According to DFT (PBEsol), BeMg3Se2Te2 [Pmm2] has a bulk modulus B_0 of 47 GPa.
At the r2SCAN meta-GGA level, intermetallic Pt₂Ni₃Pb₄ [P3m1] shows a V/N of 19 A^3/atom.
At the HSE06 hybrid DFT level, CdTaNi2 [P4/mmm] shows an electronic density of states near the Fermi level (within about 0.2 eV) of 0.267 states/eV per atom and an average v_F of 6.821 10⁵ m/s.
According to PET-MAD-S 1.6 (machine-learned potential), intermetallic Nb₂MoAu₂ [I4/mmm] has a Hill-averaged shear modulus G_H of 46.04 GPa, a Hill-averaged Young's modulus of 126.5 GPa, an elastic stiffness constant C11 of 222.6 GPa, an elastic stiffness constant C12 of 146.1 GPa, an elastic stiffness constant C13 of 137.4 GPa and an elastic stiffness constant C33 of 212.2 GPa.
According to LAK, ZrNi2Sb2 [I4/mmm] has a reflectance (589 nm) of 50.39 %, a refractive index at 589 nm of 2.982, an absorption index k at 589 nm of 2.861, a refractive index at 193 nm of 1.654 and an absorption index k at 193 nm of 2.183.
At the SevenNet-0 (machine-learned potential) level, Br2 O6 Sr1 [C2/c] shows a wavenumber of the lowest-lying optical phonon at the Brillouin zone centre (negative if imaginary) of 29.64 1/cm.
According to DFT (PBEsol), CoPdNi6 [P-6m2] has a density of 9.754 g cm⁻³, an avg. NN distance r_NN of 2.464 Å, a cell length a of 4.998 Å, a length of lattice vector c of 4.072 Å and a mean bond length between the Co site and its 12 nearest neighbours of 2.496 Å.
At the DFT (PBEsol) level, intermetallic AlAg₂Cu₅ [C2/m] shows a ΔH_f of 0.0 eV/atom.
At the r2SCAN meta-GGA level, intermetallic SrAg₄Zn [P6̄m2] (+1% biaxial strain in the (0001) plane) shows a V/N of 21 A^3/atom.
At the DFT (PBEsol) level, KTlO (potassium thallium oxide) [C2/m] (-3.6% uniaxial strain along [010]) shows a V/N of 23 A^3/atom. Experimentally, unstrained KTlO (C2/m) has a volume of 23.41 Å³/atom (diffraction).
According to HSE06 hybrid DFT, Ag2HgZrS2Te2 [C2] has a calculated band gap of 1.1 eV.
At the HSE06 hybrid DFT level, SrCrFeP2 [I-4m2] (remark: doubtful) shows a wavenumber of the lowest-lying optical phonon at the Brillouin zone centre (negative if imaginary) of 102.7 1/cm.
At the r2SCAN meta-GGA level, Sc2SiO [R-3m] shows an electronic density of states near the Fermi level (within about 0.2 eV) of 0.490 states/eV per atom and an average v_F of 4.325 10⁵ m/s.
According to HSE06+D3(BJ), Zr3S5Te [P3m1] (remark: doubtful: it includes the strain energy of another functional's geometry) has a ΔH_f of -1.7 eV/atom.
At the r2SCAN meta-GGA level, intermetallic Y₂ScZn₆Al₆ [Fmmm] (+2.4% uniaxial strain along [001]) shows an electronic density of states near the Fermi level (within about 0.4 eV) of 0.275 states/eV per atom, an E(ε) − E(0) of 4.070 meV/atom and a uniaxial stress (tension positive) of 2.591 GPa.
At the DFT (PBEsol) level, Fe₆RuGe (iron ruthenium germanide) [P4/mmm] shows a V/N of 12 A^3/atom.
According to HSE06 hybrid DFT, Au3Ag4Co2In3 [P3m1] has a net magnetic moment μ of 0.3 μB/atom.
According to r2SCAN meta-GGA, Hf1 S6 Se2 Zr3 [P3m1] has a hole eff. mass (directional harmonic avg.) of 0.279 m0.
According to rSCAN, LaYZn2Ga2 [P-3m1] has a calculated band gap of 0.0 eV.
At the SevenNet-0 (machine-learned potential) level, intermetallic PtAg₃Cu₄ [Pmm2] (+0.75% biaxial strain in the (010) plane) shows an E(ε) − E(0) of 0.513 meV/atom and an average in-plane stress (σ_xx + σ_yy)/2 (tensile > 0) of 0.733 GPa.
At the DFT (PBEsol) level, B1 Ga1 Sb2 [R3m] shows a V/N of 23 A^3/atom.
According to PET-MAD-S 1.6 (machine-learned potential), Cd3 S2 Te3 Zn2 [Imm2] has a ΔH_f of -0.7 eV/atom.
At the r2SCAN+D3(BJ) level, C₃H₅N₃O₈ [Cmc2₁] shows a cell length a of 13.97 Å, a cell parameter along the b axis of 9.452 Å, a length of lattice vector c of 5.729 Å, a density of 1.853 g cm⁻³, an avg. NN distance r_NN of 1.179 Å and a shortest C–neighbor distance in the first coordination shell of 1.087 Å. Measurements on it find a = 14.046, b = 9.607, c = 5.903 Å (293 K, diffraction, on the paper's own axes).
According to SevenNet-0 (machine-learned potential), BaCaCd₄As₄ (barium calcium cadmium arsenide) [Cmmm] has a V/N of 26 A^3/atom.
According to DFT (PBEsol), CuVO₃ (copper vanadium oxide) [Im3̄] (+1.6% biaxial strain in the (111) plane) has a refractive index at 589 nm of 1.684, a refractive index at 193 nm of 1.809 and an absorption index k at 193 nm of 1.093.
At the DFT (PBEsol) level, intermetallic Y₆Ru₄ZnCd [P4/mmm] (-0.75% uniaxial strain along [001]) shows an electronic density of states near the Fermi level (within about 0.4 eV) of 0.624 states/eV per atom and a uniaxial stress (tension positive) of -0.526 GPa.
At the rVV10 level, Mn₂CoGe (manganese cobalt germanide) [P4/mmm] (-3% biaxial strain in the (001) plane) shows a net magnetic moment μ of 1.2 μB/atom. Measurements on unstrained Mn2CoGe (F-43m) find a saturation moment per atom of 0.7475 μB (polycrystal, 5 K, SQUID).
At the r2SCAN meta-GGA level, Sc₃TiSn₂N₂ (scandium titanium tin nitride) [P3m1] shows a bulk modulus B_0 of 125 GPa.
At the DFT (PBEsol) level, CoMoAs₂ (cobalt molybdenum arsenide) [P6₃/mmc] shows an electronic density of states near the Fermi level (within about 0.2 eV) of 0.502 states/eV per atom, a Hill-averaged shear modulus G_H of 102.7 GPa, a Hill-averaged Young's modulus of 261.9 GPa, an elastic stiffness constant C11 of 281.7 GPa, an elastic stiffness constant C12 of 132.3 GPa and an elastic stiffness constant C13 of 145.5 GPa.
At the DFT (PBEsol) level, As3 Bi3 In7 N1 [R3m] shows an electronic density of states near the Fermi level (within about 0.4 eV) of 0.191 states/eV per atom.
At the DFT-LDA level, intermetallic Ta₂Fe₃Ni [R3̄m] (spins 120° order) (remark: doubtful: the smearing may have much effect on the result) shows a maximum site-projected spin moment of 0.108 μ_B and an energy referenced to the calculation started from parallel spins of 72.16 meV per Fe atom.
According to r2SCAN meta-GGA, NaSrSb (sodium strontium antimonide) [P6₃/mmc] (+0.5% uniaxial strain along [1-100]) has a calculated band gap of 0.3 eV.